Benchmark for O1-LiTiS2

### Lattice constant a
| source | value | notes |
|---|---|---|
| r2SCAN meta-GGA | 3.441 Å | calculated |
| DFT (PBEsol) | 3.383 Å | calculated |
| lab | 3.459 Å | hexagonal layered, powder |

### Lattice constant c
| source | value | notes |
|---|---|---|
| r2SCAN meta-GGA | 6.192 Å | calculated |
| DFT (PBEsol) | 6.157 Å | calculated |
| lab | 6.18 Å | filled CdI2 type |
| lab | 6.195 Å | - |
| lab | 6.188 Å | hexagonal layered, powder |

### Volume
| source | value | notes |
|---|---|---|
| PET-OMat-S (machine-learned potential) | 15.95 Å³/atom | calculated |
| r2SCAN meta-GGA | 16.14 Å³/atom | calculated |
| MACE-MPA-0 (machine-learned potential) | 15.99 Å³/atom | calculated |
| RPBE | 16.48 Å³/atom | calculated |
| PET-MAD-S 1.6 (machine-learned potential) | 15.83 Å³/atom | calculated |
| HISS | 15.51 Å³/atom | calculated |
| HSE06 hybrid DFT | 15.56 Å³/atom | calculated |
| DFT (PBEsol) | 15.26 Å³/atom | calculated |
| WC | 15.49 Å³/atom | calculated |
| DFT-LDA | 14.82 Å³/atom | calculated |
| r²SCAN+rVV10 | 15.89 Å³/atom | calculated |
| vdW-DF3-opt2 | 15.49 Å³/atom | calculated |
| DFT (PBE) | 15.91 Å³/atom | calculated |
| revTPSS | 15.61 Å³/atom | calculated |
| lab | 16.03 Å³/atom | diffraction |